Simulation summary

[GGA-PBEsol] Mg₂HgCdSe₄ (space group P3): calculated energy band gap = 0.7 eV
[HSE] NaCl (space group R3m): calculated energy band gap = 6.2 eV [lab value: NaCl (Fm-3m): band gap = 9.0 eV]